{"compound": "Cs2Pd2PtSe4", "space_group": "Fmmm", "system": "under biaxial strain of -1.5% in the (010) plane", "method": "PBEsol", "V/N [Å3/atom]": 27.9}
{"compound": "C16 Zr2Ni", "space_group": "I4/mcm", "method": "vdW-DF-cx", "V/N [Å3/atom]": 17.8, "expt.": "volume 18.32 Å³/atom (diffraction)"}